Compound & Symmetry & Case & Theory & Remark & Volume [Å³ per atom] & expt. \\
\hline
Nb2AlC MAX phase & P63/mmc & at 12 GPa & r²SCAN & - & 13.7 & - \\
Mo2N & I41/amd & +1% uniaxial strain along [001] & CHGNet 0.3.0 (machine-learned potential) & - & 12.2 & unstrained Mo2N (I41/amd): volume 11.76 Å³/atom (diffraction) \\
GeSi5N8 & I-4 & -2% biaxial strain in the (110) plane & GFN1-xTB (tight binding) & - & 10.4 & - \\
Ta4ZrCN4 & R3m & under 7.5 GPa pressure & SevenNet-l3i5 (machine-learned potential) & - & 10.9 & - \\
TiSe2O6 & P2_1/c & +1.5% biaxial strain parallel to (100) & SevenNet-0 (machine-learned potential) & - & 15.5 & unstrained TiSe2O6 (P21/c): volume 13.75 Å³/atom (diffraction) \\
NbWS2Se2 & P3m1 & - & PBE+D3(BJ) & - & 19.2 & - \\
Ag2CuSn & P3m1 & - & r²SCAN & - & 18.2 & - \\
In3Cu5O4 & Cm & - & MACE-MPA-0 (machine-learned potential) & - & 16.4 & - \\
Lu2GaScO6 & P-6m2 & - & LDA & - & 12.1 & - \\
Co3NiSi8 & R-3m & - & GFN1-xTB (tight binding) & - & 13.9 & - \\
Sc3GaP4 & Cm & - & PET-MAD-S 1.6 (machine-learned potential) & - & 24.6 & - \\
lead bromide & P6_3mc & - & rev-vdW-DF2 & - & 35.4 & PbBr2 (Pnma): volume 30.32 Å³/atom (diffraction) \\
PbSi4C3Ge2 & P3m1 & - & GFN1-xTB (tight binding) & - & 16.1 & - \\
HfCd2 & P6_3/mmc & +2% biaxial strain parallel to (0001) & GGA-PBEsol & - & 20.6 & - \\
ordered W0.5Mo0.5O3 & P2_1 & +2% strain applied along the [100] axis & SevenNet-l3i5 (machine-learned potential) & - & 14.6 & - \\
RhCo & R-3m & - & LDA & doubtful & 11.8 & - \\
ordered Na0.5Li0.5S & P6_3/mmc & - & GGA-PBEsol & - & 19.1 & - \\
Ru2PtNi9 & P4/mmm & - & GGA-PBE & - & 11.9 & - \\
A15 Mo3Ga & Pm-3n & - & PET-OMAD-S (machine-learned potential) & - & 14.8 & volume 15.06 Å³/atom (65 K, diffraction) \\
TlInSSe & P4/mmm & under 2 GPa pressure & GGA-PBE & - & 24.4 & - \\
TiSiN2O & Cc & +2.4% biaxial strain in the (001) plane & MACE-MPA-0+D3(BJ) (machine-learned potential) & doubtful: it relaxed to a cell whose proportions differ from the given one's by over 8% & 13.9 & - \\
Ag2CuAl2 & Immm & -0.5% biaxial strain in the (001) plane & PET-MAD-S 1.6 (machine-learned potential) & - & 15.4 & - \\
ScSn2BiO6 & Imm2 & - & GGA-PBE & - & 15.4 & - \\
Cs6ZnSnS6 & Cm & - & GGA-PBEsol & - & 35.4 & - \\